Computed values

Formula & Space group & Case & Functional & Remark & Theoretical direct band gap [eV] & experimental value \\
\hline
tetradymite (Bi2Te2S) & R-3m & sheet, 1 layer & HSE & - & 1.752 & bulk Bi2Te2S (R-3m): band gap 0.22 eV (polycrystal, from the Seebeck coefficient against temperature) \\
monoclinic PdPtSe$_{2}$S$_{2}$ & Pc & - & HSE06@PBE & - & 1.540 & - \\
monoclinic ordered PbS$_{0.5}$Se$_{0.5}$ & C2/m & - & HSE06@PBE & - & 0.481 & PbS0.5Se0.5 (alloy, Fm-3m): band gap 0.33 eV (300 K) \\
rhombohedral Al$_{3}$GaPAs$_{3}$ (11$\bar{2}$0) surface & R3m & 10.0 Å thin film & GGA-PBE & - & 1.240 & - \\
α-cristobalite-like carbon dioxide (1 0 0) surface & P4$_{1}$2$_{1}$2 & 4.0 Å thin film & LDA & - & 4.679 & - \\
orthorhombic ZnNa$_{2}$GeO$_{4}$ & C222$_{1}$ & - & GGA-PBEsol & - & 2.743 & - \\
orthorhombic AlGa$_{2}$As$_{2}$Sb & Imm2 & - & HSEsol & - & 1.186 & - \\
orthorhombic lanthanum scandium oxide (1 0 0) surface & - & 11.5 Å thin film & B3LYP & - & 5.258 & bulk LaScO3 (Pnma): band gap 6.0 eV (onset of optical conductivity) \\
orthorhombic SnGeSSe & Pmc2$_{1}$ & - & HSE06@PBE & - & 1.414 & - \\
zinc(II) oxide (ZnO) & - & (10$\bar{1}$0) face, 11.4 Å thin film & PBE0@PBE & - & 3.215 & bulk ZnO (P63mc): band gap 3.2 eV (bulk) \\
wurtzite magnesium telluride & P6$_{3}$mc & - & LDA & - & 2.059 & band gap 3.49 eV (β, wurtzite, direct) \\
hexagonal bismuth telluride chloride (BiTeCl) & P6$_{3}$mc & freestanding sheet, 2L & GLLB-SC & - & 2.244 & BiTeCl (P63mc): band gap 0.77 eV (an absorption edge that doping may raise slightly, at 5 K, by infrared transmission, on thin flakes) \\
orthorhombic BiAgOCl$_{2}$ & Cmcm & freestanding sheet, 1 ML & LDA & - & 0.655 & - \\
monoclinic Si$_{5}$C$_{3}$Ge$_{2}$ (1 0 0) surface & C2 & 11.4 Å thin film & r²SCAN & doubtful: the cells may differ in a second way, such as a distortion that only some of them made, so their differences needn't come from the stated change & 0.545 & - \\
rhombohedral ordered GaP$_{0.4}$As$_{0.6}$ (11$\bar{2}$0) surface & R3m & 7.9 Å thin film & HSEsol & - & 2.207 & bulk GaP0.4As0.6 (alloy, F-43m): band gap 1.91 eV (300 K) \\
trigonal B$_{3}$BiAsSb (11$\bar{2}$0) surface & P3m1 & 7.3 Å thin film & LAK & - & 0.880 & - \\
tetragonal hafnium dioxide (1 0 0) surface & - & 14.4 Å thin film & HSE06@PBE & - & 5.598 & bulk HfO2 (monoclinic, P21/c): smallest direct gap 5.61 eV (powder, 300 K, diffuse reflectance) \\
Bi3SbSe2Te4 & Pm & - & PBE+D3(BJ) & doubtful: the gap is so narrow that the bands may be crossed or inverted & 0.124 & - \\
HgZnSSe & P3m1 & (11-20) surface, 4.0 Å film & r²SCAN+D4 & - & 2.337 & - \\
chalcopyrite silver gallium diselenide (1 1 0) surface & I$\bar{4}$2d & 6.3 Å thin film & HSE06@PBE & - & 2.232 & bulk AgGaSe2 (I-42d): band gap 1.79 eV (single crystal, 80 K, optical absorption edge) \\
alpha-cristobalite silicon dioxide & P4$_{1}$2$_{1}$2 & - & PW91 & - & 5.481 & SiO2 (P42/mnm): optical gap 8.75 eV (single crystal, 290 K, optical absorption threshold) \\
disodium sulfide (Na$_{2}$S) & - & (111) thin film, approximately 11 Å thick, with Li on the outermost Na sites & HSE06@PBE & - & 3.722 & - \\
monoclinic Sn$_{2}$Ge$_{3}$S$_{2}$Te$_{3}$ (0 1 0) surface & Cm & 6.2 Å thin film & HSE06@PBE & - & 0.719 & - \\
CdZnTe2 & - & (11-20) film, about 9 Å thick ({110} on the underlying cubic axes) & HSE06@PBE & - & 2.358 & - \\